Volume, by material and method

La5In3Br (P63/mcm). Experiment gives 31.74 Å³/atom (293 K, diffraction). Calculations give 31.73 Å³/atom with r2SCAN+rVV10 and 32.36 Å³/atom with DFT (r2SCAN).

La21Mn8C12Bi7 (Fm-3m). Experiment gives 23.86 Å³/atom (295 K, diffraction). Calculations give 24.5 Å³/atom with DFT (r2SCAN).

C4H4N4O8 (P-1). Experiment gives 10.70 Å³/atom (diffraction). Calculations give 10.04 Å³/atom with r2SCAN+rVV10.

VSb2 (I4/mcm). Measurements give 20.18 Å³/atom (293 K, diffraction). Calculations give 19.16 Å³/atom with DFT-LDA, 19.54 Å³/atom with hybrid DFT (HSE06), 21.03 Å³/atom with r2SCAN+D4, 20.36 Å³/atom with DFT (PBE) and 20.29 Å³/atom with MACE-MPA-0 (machine-learned potential).